GGA-PBEsol predicts that Si-site Cd in hexagonal pentatitanium trisilicide (1 of 12 replaced) has an energy of substitution of 2.97 eV. HSE06+D3 predicts that a sheet of TiS2 (space group P63mc) (2 layers) has a calculated band gap of 0.67 eV. As measured, TiS2 (P-3m1) has a band gap of 1.0 eV (film, 1 layer, ARPES). r²SCAN predicts that Fe-site Cr in FeNi6Ag intermetallic (space group P4/mmm) (1 of 4 replaced) (remark: doubtful: the run may have ended in a false, metastable or unconverged electronic or spin state) has a DOS near E_F (about ±0.4 eV) of 0.865 states/eV per atom, a spin polarization near the Fermi level of -48.14 % and a total magnetization of the cell of 25.98 Bohr magnetons. BEEF-vdW predicts that the (100) face of Hf2TiNbN4 (hafnium titanium niobium nitride) (space group I-4m2) (thickness t = 11.0 Å) has an E_vac − E_F of 2.91 eV. HSE predicts that Sc5PtAu4 intermetallic (space group P4/mmm) has a DOS near E_F (about ±0.2 eV) of 0.466 states/eV per atom. PET-OMat-S (machine-learned potential) gives Rb4Mg4Bi3As (rubidium magnesium bismuth arsenide) (space group I4mm) an average volume per atom of 35.5 A^3/atom. MGGAC gives a freestanding sheet of HfS2 (hafnium(IV) sulfide) (space group R-3m) (1L) an ionization potential (IP) of 7.12 eV. GGA-PBEsol predicts that neutral In on the Ga site (site 3 of 3) in ordered In0.375Ga0.375Al0.25N (space group Pm) (32-atom cell, μ_i = μ_i(pure element)) has a formation enthalpy of 1.22 eV. GGA-PBEsol predicts that the (010) surface of In4GaAs4Sb (space group Cm) (8.6 Å film) has an ionization potential (IP) of 4.85 eV. r²SCAN predicts that the (10-10) face of K4ZnSb2 (potassium zinc antimonide) (space group R-3m) (thickness t = 5.1 Å) has a conduction band minimum below the vacuum level of 1.32 eV. rVV10 gives a freestanding sheet of GaS2 (gallium sulfide) (space group P-1) (thickness of 3 layers) a hole effective mass m_h* harmonically averaged over directions of 3.422 mₑ. HSE gives Cs2TeCl4Br2(100) surface (space group I4/mmm) (thickness t = 11.3 Å) a calculated band gap of 3.24 eV. AM05 gives the (010) face of K2PdS2 (potassium palladium sulfide) (space group Cmc21) (thickness t = 11.5 Å) an ionization potential (IP) of 2.81 eV. r²SCAN predicts that TaW3Mo8 intermetallic (space group Immm) has an a of 4.477 Å, a b-axis lattice constant of 8.950 Å, a c of 9.502 Å, a density ρ of 13.08 g/cm³, an avg. NN distance r_NN of 2.724 Å and a shortest interatomic contact of 2.711 Å. GGA-PBEsol gives the (100) face of CaZn3Ga intermetallic (space group I4mm) (thickness t = 8.3 Å) a calculated band gap of 0.00 eV. HSE gives the (11-20) face of YScAl2N4 (yttrium scandium aluminum nitride) (space group R3m) (thickness t = 7.8 Å) a calculated band gap of 2.13 eV. r²SCAN gives the (100) face of Hf2Zr2Nb3N7 (hafnium zirconium niobium nitride) (space group C2/m) (thickness t = 9.9 Å) a surface energy γ of 2.12 J/m^2. PET-MAD-S 1.6 (machine-learned potential) predicts that neutral Sc on the Ga site (4-fold site) in Sr2ScAu4Ga3 intermetallic (space group P-4m2) (30-atom cell, μ_i = μ_i(pure element)) has a formation enthalpy of 0.59 eV. r²SCAN predicts that Cu-site Cd in MgHfNiCu intermetallic (space group F-43m) (1 of 8 replaced) has an a of 6.266 Å, a mean dopant-site bond length (CN = 8) of 2.801 Å and a change in average atomic volume of 1.874 %. r²SCAN gives ordered TiMnRhGa0.5Al0.5 (space group P-4m2) (remark: doubtful: the cells may be in different spin or electronic states, so their differences needn't come from the stated change) a DOS near E_F (about ±0.4 eV) of 0.906 states/eV per atom, a spin polarization near the Fermi level of -30.83 % and a max. atomic spin moment m_s of 2.995 Bohr magnetons. LDA predicts that In7As4Sb3 (space group R3) (remark: doubtful: it includes the strain energy of another functional's geometry) has a formation energy per atom of -0.14 eV/atom. GGA-PBEsol predicts that ordered Cd0.8Zn0.2Te (space group Cm) has a compression modulus of 43 GPa. TM gives the (10-10) face of HfNiGe (hafnium nickel germanide) (space group P63mc) (thickness t = 10.6 Å) (remark: doubtful: it includes the strain energy of another functional's geometry) a surface energy γ of 2.65 J/m^2. r²SCAN gives the (001) face of TiCo intermetallic (space group Cmcm) (thickness t = 6.0 Å) a surface energy γ of 2.50 J/m^2.